Computed values

crystal, space group, system, theory, ionization potential [eV], measured
Hf2TiS6, C2/m, "sheet, 2 layers", HSE03, 6.53, -
trigonal tin(IV) oxide(0001) slab, #154, d_slab = 14.6 Å, DFT (PBEsol), 7.40, "SnO2 (rutile, P42/mnm): ionisation energy = 8.5 eV"
monoclinic Ga2Ge2O7(001) slab, #15, d_slab = 9.3 Å, HSE06@PBE, 8.71, -
rhombohedral cesium tribromogermanate(11-20) slab, -, d_slab = 4.0 Å, PBE0@PBE, 6.67, -
rock-salt baria(001) slab, #225, d_slab = 8.2 Å, DFT (PBEsol), 3.11, BaO (Fm-3m): ionisation energy = 5 eV (photoemission threshold)
PbSnTe2, P4/mmm, "(110) surface, 9.6 Å film", DFT (r2SCAN), 4.21, -
AgInSe2, P3m1, "(11-20) surface, 6.4 Å film", DFT (PBEsol), 5.35, -
rock-salt YN, Fm-3m, "(001) surface, 9.7 Å film", DFT (r2SCAN), 3.29, -
HfO2, P42/nmc, "(100) surface, 7.1 Å film", HSE06@PBE, 6.96, -
MgF2, Pa-3, "(001) surface, 10.0 Å film", PBE0@PBE, 10.49, -
hexagonal Ca2SbBr(11-20) slab, #187, d_slab = 7.9 Å, SCAN, 3.98, -
In4AlAs2Sb3, R3m, "(11-20) surface, 4.5 Å film", DFT (PBE), 4.99, -